crystal & symmetry & case & theory & remark & calculated bandgap energy [eV] & experiment \\
\hline
rhombohedral KBO$_{2}$ (potassium metaborate) & R-3c, No. 167 & - & rev-vdW-DF2 & - & 4.20 & - \\
alpha-cesium chloride & - & structure from r2SCAN with the rVV10 vdW correction & HSE06 & - & 6.67 & band gap = 8.4 eV (approximate, exciton absorption not clearly separated, optical absorption) \\
monoclinic NaBa$_{2}$Cu$_{3}$S$_{5}$ & C2/m, No. 12 & single point on the r2SCAN geometry & PBE0 & - & 2.26 & - \\
defect chalcopyrite mercury gallium selenide & - & - & HSEsol & - & 1.85 & band gap = 1.95 eV \\
chalcanthite (CuSO$_{4}$·5H$_{2}$O) & - & structure from r2SCAN with the rVV10 vdW correction & HISS & - & 5.86 & - \\
tetragonal NdTe$_{2}$ (neodymium ditelluride) & P4/nmm, No. 129 & - & r2SCAN0 & 4f levels left out & 0.00 & band gap = 0.48 eV \\
monoclinic hafnia & P2$_{1}$/c, No. 14 & - & HSE06+D3 & - & 5.76 & band gap = 5.31 eV (monoclinic, powder, 300 K, diffuse reflectance) \\
RuIn3 & P42/mnm & on the r2SCAN structure & CAM-B3LYP & - & 2.70 & - \\